First-principles data

* orthorhombic ordered Mg0.5Zn0.5O (Pna2_1, orthorhombic): DFT-HSE06 volume 11.9 Å3/atom
* DyAuTl2 (I4/mmm): DFT-r2SCAN volume 24.1 Å3/atom
* orthorhombic BaY2NiO5 (Immm, orthorhombic): r²SCAN+U volume 13.7 Å3/atom; vs measured: volume 13.65 Å³/atom (diffraction)
* hexagonal Y3CuSiSe7 (P6_3, hexagonal): DFT-r2SCAN volume 23.1 Å3/atom